| Compound | Space group | System | Functional | Remark | Result | experiment |
|---|---|---|---|---|---|---|
| orthorhombic Y-Sc-Ag compound YScAg₄ | Cmmm, no. 65 | - | PBEsol | - | density of states within about 0.4 eV of the Fermi level 0.413 states/eV per atom | - |
| rhombohedral Sc-Ir compound Sc₄Ir₃ | R3̄m, no. 166 | (0001)-oriented surface, 7.3 Å film | mBEEF | - | work function 2.9 eV | - |
| trigonal Hg-Bi compound HgBi₂ | P3̄m1, no. 164 | (101̄0)-oriented surface, 11.7 Å film | r²SCAN+D3(BJ)+SOC | - | work function 4.0 eV | - |
| ZnP2 | Pna21 | - | HSE06 | doubtful | hole mass (harmonic mean over directions) 0.412 m_e | ZnP2 (P21/c): hole mass 4.27 m_e (along a, exciton reflectivity and transmission spectra) |